First-principles data

Task: estimate the LDA result for a (110) slab of Ti<sub>4</sub>RhCo (P4/mmm, #123) (slab thickness = 8.5 Å).
Answer: calculated band gap 0.00 eV

Q: What does HSE12s give for a neutral Rh-on-Ta antisite in TaRuRh2 (P4/mmm) (32-atom cell)?
A: The density of states within about 0.4 eV of the Fermi level is 0.562 states/eV per atom.

Task: estimate the PBEsol0 result for delafossite copper indium oxide.
Answer: calculated widest gap near the Fermi level 2.370 eV and calculated gap between filled and empty levels 2.370 eV

Q: What does r2SCAN+rVV10 give for a neutral Ni vacancy (site 2 of 4) in Ti2Ni9Sb (P4/mmm) (48-atom cell, from the pure elements)?
A: The formation energy is 2.15 eV.

Q: What does r2SCAN give for a (11-20) slab of CoCu<sub>3</sub> (P-6m2, #187) (slab thickness = 5.0 Å)?
A: The net magnetic moment is 0.46 μB/atom.

Task: estimate the PBEsol result for the (11-20) surface of FeCoPt (P-6m2) (10.2 Å film).
Answer: surface energy 2.22 J/m2

Q: What does r2SCAN+rVV10 give for Ni on the Zn site (site 5 of 5) in ordered Cd<sub>0.375</sub>Zn<sub>0.625</sub>O (P3m1, #156) (substituted fraction x = 1/15) (remark: doubtful: the moment doesn't fit the electron count, so bands are partly filled on this k-mesh)?
A: The calculated gap between filled and empty levels is 0.000 eV.

Q: What does HSEsol give for Zn2SiO4-V (Imma)?
A: The calculated widest gap near the Fermi level is 4.134 eV and the calculated gap between filled and empty levels is 4.134 eV.
Experiment gives Zn2SiO4 (willemite, R-3) a band gap of 5.4 eV.

Q: What does r2SCAN give for Nb on the W site in Co<sub>2</sub>WSi<sub>2</sub> (I4/mmm, #139) (substituted fraction x = 1/5)?
A: The substitution energy is -2.25 eV.

Task: estimate the r2SCAN result for the (100) surface of Mg5LaY2 (I4/mmm) (13.2 Å film).
Answer: density of states within about 0.2 eV of the Fermi level 0.983 states/eV per atom

Task: estimate the PBEsol result for K<sub>2</sub>NH<sub>5</sub> (Cm, #8).
Answer: bulk modulus 13 GPa

Task: estimate the PBEsol result for a neutral N vacancy in Cs2MgFeC6N6 (Fm-3m) (32-atom cell, from the pure elements).
Answer: formation energy 5.37 eV

Task: estimate the HSE06 result for neutral antisite Mo on the S sublattice (next to 2 Mo and 1 W) in a sheet of ZrWMoS<sub>6</sub> (periodic cell with 27 atoms) (remark: doubtful: the result may have an error that comes from the set-up or the analysis).
Answer: calculated widest gap near the Fermi level 0.294 eV

Task: estimate the PBEsol result for PdPtSi<sub>2</sub> (Pmn2<sub>1</sub>, #31).
Answer: longitudinal speed of sound in a polycrystal 5.310 km/s, transverse speed of sound in a polycrystal 2.733 km/s and elastic Debye temperature 371.8 K

Q: What does HISS give for a (010) slab of Mg<sub>2</sub>CdO<sub>3</sub> (Cc, #9) (slab thickness = 10.1 Å)?
A: The calculated smallest direct gap is 4.158 eV.

Task: estimate the TM result for a (100) slab of ordered Cd<sub>0.8</sub>Zn<sub>0.2</sub>S<sub>0.8</sub>Te<sub>0.2</sub> (Imm2, #44) (slab thickness = 8.3 Å).
Answer: electron affinity 4.05 eV

Task: estimate the LDA result for Si on the N site in tetragonal H<sub>6</sub>PNO<sub>4</sub> (substituted fraction x = 1/4).
Answer: calculated widest gap near the Fermi level 5.186 eV and calculated gap between filled and empty levels 0.000 eV
In the lab, undoped H6PNO4 (I-42d) shows an optical gap of 6.8 eV (approximate one-photon absorption edge).

Q: What does r2SCAN give for As on the Ge site in FeAl<sub>6</sub>Ge<sub>2</sub> (P31m, #157) (substituted fraction x = 1/12) (remark: doubtful: the cells may differ in a second way, such as a distortion that only some of them made, so their differences needn't come from the stated change)?
A: The density of states within about 0.4 eV of the Fermi level is 0.262 states/eV per atom.

Q: What does r2SCAN give for a neutral Cr vacancy in W3Cr2N5 (P-6m2) (40-atom cell) (remark: doubtful)?
A: The largest spin moment on one atom is 2.269 μB.

Task: estimate the PBEsol result for Ca2Cu3 (P-3m1).
Answer: volume 23.0 Å³/atom

Task: estimate the r2SCAN result for a neutral I vacancy (site 1 of 4) in Li<sub>2</sub>MnI<sub>5</sub> (Cm, #8) (32-atom supercell, elemental reference states).
Answer: formation energy 0.70 eV

Task: estimate the r2SCAN result for Gd on the Y site in AlB2-type yttrium diboride (substituted fraction x = 1/18).
Answer: density of states within about 0.4 eV of the Fermi level 0.301 states/eV per atom, spin polarisation near the Fermi level -0.59 %, net spin moment of the cell 7.518 μB and largest spin moment on one atom 7.089 μB

Q: What does BEEF-vdW give for a neutral Br vacancy in a sheet of YFBr<sub>2</sub> (periodic cell with 36 atoms)?
A: The ionization energy is 4.07 eV.

Q: What does LDA give for neutral Cu in an interstitial position in Cd<sub>4</sub>Zn<sub>3</sub>Te<sub>7</sub> (Imm2, #44) (28-atom supercell, elemental reference states) (remark: doubtful: it includes the strain energy of another functional's geometry)?
A: The formation energy is 1.97 eV.

Q: What does r2SCAN give for a neutral Rh vacancy in La<sub>2</sub>Rh<sub>3</sub>Au (R-3m, #166) (periodic cell with 24 atoms)?
A: The mean outward shift of the defect site's first shell of neighbours is -0.004 Å and the largest shift of a host atom is 0.076 Å.

Task: estimate the MS-B86bl result for neutral Li in an interstitial position in Ba<sub>2</sub>Zr<sub>3</sub>O<sub>8</sub> (C2/m, #12) (26-atom supercell, elemental reference states) (remark: doubtful: it includes the strain energy of another functional's geometry).
Answer: formation energy 1.28 eV

Task: estimate the r2SCAN+D3(BJ) result for P substituting for S (site 2 of 3) in In6TeS3Se2 (P3m1) (1 in 9).
Answer: lattice constant a 4.012 Å, lattice constant c 24.71 Å, mean distance from the doped site to its 3 nearest neighbours 2.524 Å and change in volume per atom -0.739 %

Q: What does HSE06 give for a (110) slab of chalcopyrite cadmium silicon phosphide (slab thickness = 10.0 Å)?
A: The surface energy is 0.78 J/m2.

Task: estimate the r2SCAN+rVV10 result for a neutral Pt vacancy (next to 10 Fe and 2 Ni) in Fe<sub>8</sub>Pt<sub>3</sub>Ni (Pmmm, #47) (48-atom supercell, elemental reference states) (remark: doubtful: it includes the strain energy of another functional's geometry).
Answer: formation energy 3.23 eV

Q: What does PBEsol+DMFT give for a (001) film of Ni3Bi2Te2 (about 12 Å thick (on the ordered crystal's own axes))?
A: The largest lasting moment of a d shell in the paramagnet is 0.063 μB, the largest instantaneous moment of a d shell is 0.979 μB and the mass enhancement of the quasiparticles is 1.212.

Q: What does HSE06 give for Cs<sub>2</sub>TlCl<sub>5</sub> (I4mm, #107)?
A: The volume is 38.8 Å³/atom.
Experimentally, Cs2TlCl5 (Pnma) has a volume of 32.49 Å³/atom (diffraction).

Task: estimate the r2SCAN result for Y<sub>5</sub>SbBi<sub>4</sub> (Immm, #71).
Answer: formation energy -1.20 eV/atom